First-principles data

When Ga<sub>2</sub>Al<sub>2</sub>B<sub>3</sub>As<sub>7</sub> (I-4m2) is calculated with PBE+D3(BJ), the theoretical E<sub>g</sub>^dir is 0.637 eV. When Ge3Si (P-6m2) (+1% uniaxial strain along [0001]) is calculated with PBEsol (remark: doubtful: the gap is so narrow that the bands may be crossed or inverted), the theoretical E<sub>g</sub>^dir is 0.112 eV. We ran HSE06@PBE on SrYGaO<sub>4</sub> (I4mm) (under an applied pressure of 12 GPa) and found that its theoretical E<sub>g</sub>^dir is 6.011 eV. When wurtzite MgS (P63mc) (started as Cmc21) is calculated with TPSS, the theoretical E<sub>g</sub>^dir is 3.718 eV. When TiGe (F-43m) (on the lattice of SnGe) is calculated with r2SCAN, the theoretical E<sub>g</sub>^dir is 0.597 eV. We ran PBE on ScInAl<sub>2</sub>N<sub>4</sub> (Pm) (uniaxial [010] strain of +2.4%) and found that its theoretical E<sub>g</sub>^dir is 2.196 eV. When Bi<sub>6</sub>Se<sub>2</sub>Te<sub>7</sub> (C2/m) is calculated with LDA, the theoretical E<sub>g</sub>^dir is 0.371 eV. We ran HSE06@PBE on Ga<sub>3</sub>AlN<sub>4</sub> (Pm) (+2.4% uniaxial deformation along [010], cell otherwise fixed) and found that its theoretical E<sub>g</sub>^dir is 3.515 eV. Experiment gives Ga3AlN4 (alloy, P63mc) a band gap of 3.95 eV (film, 106 nm, 300 K, spectroscopic ellipsometry). We ran PBE+D3(BJ) on a nanosheet of Bi<sub>2</sub>Te<sub>2</sub>Se (biaxial in-plane strain ε = +2%) and found that its theoretical E<sub>g</sub>^dir is 1.161 eV. When PbCaTi<sub>2</sub>O<sub>6</sub> (P4/mmm) is calculated with r2SCAN, the theoretical E<sub>g</sub>^dir is 2.526 eV. We ran PBE on rhombohedral PbZrO<sub>3</sub> (R3m) and found that its theoretical E<sub>g</sub>^dir is 3.093 eV. When orthorhombic tridymite (SiO<sub>2</sub>) (C222<sub>1</sub>) (uniaxial [010] strain of +1.5%) is calculated with PBEsol, the theoretical E<sub>g</sub>^dir is 5.572 eV. In the lab, unstrained SiO2 (P42/mnm) shows an optical gap of 8.75 eV (single crystal, 290 K, optical absorption threshold). We ran B3PW91 on SnSi<sub>3</sub>Ge<sub>4</sub> (P-43m) and found that its theoretical E<sub>g</sub>^dir is 1.468 eV. We ran PBEsol on TaVO<sub>5</sub> (I4mm) (lattice fixed to that of TaNbO<sub>5</sub>) (remark: doubtful: the gap is so narrow that the bands may be crossed or inverted) and found that its theoretical E<sub>g</sub>^dir is 0.062 eV. When InGa<sub>5</sub>P<sub>3</sub>As<sub>3</sub> (Pm) (uniaxial [001] strain of +2%) is calculated with MS2, the theoretical E<sub>g</sub>^dir is 0.995 eV. We ran PBE0 on BaSc<sub>2</sub>TiO<sub>6</sub> (R32) and found that its theoretical E<sub>g</sub>^dir is 4.236 eV.